First-principles data

With HSE06 hybrid DFT, we obtain for a neutral tellurium monovacancy (VTe) (next to 1 Cd and 3 Mg) in Mg2Cd3S3Te2 (space group #8) (30-atom cell) a calculated widest gap near the Fermi level of 1.061 eV and a calculated gap between filled and empty levels of 1.061 eV.
Calculations on a neutral native zinc interstitial (Zn_i) in Cd2Zn3S2Se3 (space group #44) (30-atom cell) with HSE06 hybrid DFT yield a calculated widest gap near the Fermi level of 0.584 eV and a calculated gap between filled and empty levels of 0.114 eV.
Calculations on As substituting for Mo in ZrMo2O8 (space group P-3m1) (16.7% As) with DFT-LDA yield a calculated widest gap near the Fermi level of 2.994 eV and a calculated gap between filled and empty levels of 0.000 eV.
Calculations on a neutral aluminum monovacancy (VAl) (site 2 of 4) in Sc2GaAl5N8 (space group #8) (64-atom cell) with HSE06 hybrid DFT yield a calculated widest gap near the Fermi level of 2.098 eV, a calculated gap between filled and empty levels of 1.408 eV, a net spin moment of the cell of 3 μB and a largest spin moment on one atom of 0.648 μB.
With HSE06 hybrid DFT, we obtain for a neutral carbon monovacancy (VC) in NaBa4CuC2O10 (space group #121) (36-atom cell) a calculated widest gap near the Fermi level of 2.240 eV and a calculated gap between filled and empty levels of 2.240 eV.
With HSE06 hybrid DFT, we obtain for chlorine incorporated on the sulfur sublattice (ClS) (next to 5 Pb and 1 Sr) in SrPb3S4 (space group #65) (1 in 16) a calculated widest gap near the Fermi level of 1.263 eV and a calculated gap between filled and empty levels of 0.000 eV.
Calculations on MgAl2O4 (space group Cmcm) with mBEEF yield a calculated widest gap near the Fermi level of 6.277 eV and a calculated gap between filled and empty levels of 6.277 eV.
With HSE06 hybrid DFT, we obtain for P substituting for O (site 2 of 3) in ScAu3O6 (space group P-1) (8.33% P) (remark: doubtful: a hybrid seldom loses a moment, so this one has probably kept a false state from its start) a calculated widest gap near the Fermi level of 1.119 eV, a calculated gap between filled and empty levels of 0.000 eV, a net spin moment of the cell of 0.000 μB and a largest spin moment on one atom of 0.000 μB.
Calculations on silicon incorporated on the gallium sublattice (SiGa) in Sr3Ga3Ge2TaO14 (space group #150) (1 in 6) with r2SCAN meta-GGA yield a calculated widest gap near the Fermi level of 4.237 eV and a calculated gap between filled and empty levels of 0.000 eV.
Calculations on Ru substituting for Mg in NiAs-type MgTe (space group P63/mmc) (1 in 24) with DD-r2SCANH yield a calculated widest gap near the Fermi level of 2.119 eV and a calculated gap between filled and empty levels of 2.119 eV. As measured, undoped MgTe (F-43m) has a band gap of 3.67 eV (2 K).
With r2SCANh, we obtain for Sc2Ge2Se5 (space group #8) a calculated widest gap near the Fermi level of 1.568 eV and a calculated gap between filled and empty levels of 1.568 eV.
Calculations on a neutral zinc antisite on the cadmium site (ZnCd) (site 3 of 4) in Cd4Zn2Se5Te (space group #156) (36-atom cell) with mBEEF yield a calculated widest gap near the Fermi level of 0.624 eV and a calculated gap between filled and empty levels of 0.624 eV.
With HSE06+D3(BJ), we obtain for mercury incorporated on the cadmium sublattice (HgCd) in Cd2SnBr6 (space group #12) (1 in 8) a calculated widest gap near the Fermi level of 2.474 eV and a calculated gap between filled and empty levels of 2.474 eV.
Calculations on SnGe11Si2 (space group #8) with LAK yield a calculated widest gap near the Fermi level of 0.294 eV and a calculated gap between filled and empty levels of 0.294 eV.
With HSE06 hybrid DFT, we obtain for nitrogen incorporated on the oxygen sublattice (NO) in SrLa2RuO6 (space group #148) (1 in 24) a calculated widest gap near the Fermi level of 1.804 eV, a calculated gap between filled and empty levels of 1.804 eV, a net spin moment of the cell of 9 μB and a largest spin moment on one atom of 1.520 μB.
With HSE06 hybrid DFT, we obtain for Ge substituting for S (site 2 of 3) in Cu2CdSiS4 (space group Pmn21) (1 in 16) a calculated widest gap near the Fermi level of 0.916 eV and a calculated gap between filled and empty levels of 0.639 eV. Measurements on undoped Cu2CdSiS4 (Pmn21) find a band gap of 2.52 eV (powder, UV/Vis/NIR diffuse reflectance).
With r2SCAN+D3(BJ)-ATM, we obtain for a neutral Sc vacancy (site 2 of 3) in Sc5GaN6 (space group Pmmm) (48-atom cell) (remark: doubtful: the moment doesn't fit the electron count, so bands are partly filled on this k-mesh) a calculated widest gap near the Fermi level of 0.978 eV and a calculated gap between filled and empty levels of 0.000 eV.
With HSE06 hybrid DFT, we obtain for iodine incorporated on the bromine sublattice (IBr) in Cs2SnBr2Cl4 (space group #139) (1 in 8) (remark: doubtful) a calculated widest gap near the Fermi level of 2.950 eV.
Calculations on Cl substituting for Se in K2AgVSe4 (space group Fddd) (1 in 16) with optB88-vdW (remark: doubtful) yield a calculated widest gap near the Fermi level of 0.748 eV.
With PBEsol+D3, we obtain for a neutral phosphorus monovacancy (VP) (next to 4 Ga) in Ga7AlN6P2 (space group #6) (32-atom cell) a calculated widest gap near the Fermi level of 1.025 eV and a calculated gap between filled and empty levels of 0.000 eV.
Calculations on a neutral indium monovacancy (VIn) (site 2 of 2) in Sc3In2Al3N8 (space group #156) (48-atom cell) with DFT (PBEsol) yield a calculated widest gap near the Fermi level of 0.817 eV and a calculated gap between filled and empty levels of 0.000 eV.
Calculations on a neutral native silver interstitial (Ag_i) in AuAgF6 (space group #149) (24-atom cell) with DD-PBE0 yield a calculated widest gap near the Fermi level of 0.409 eV, a calculated gap between filled and empty levels of 0.000 eV, a net spin moment of the cell of 1 μB and a largest spin moment on one atom of 0.209 μB.
With vdW-DF2, we obtain for ZnMnSiO5 (space group #2) (remark: not the ground state) a calculated widest gap near the Fermi level of 0.821 eV and a calculated gap between filled and empty levels of 0.821 eV.
With HSE06 hybrid DFT, we obtain for silicon incorporated on the phosphorus sublattice (SiP) in Ag3PSe4 (space group #218) (1 in 4) a calculated widest gap near the Fermi level of 0.867 eV and a calculated gap between filled and empty levels of 0.000 eV.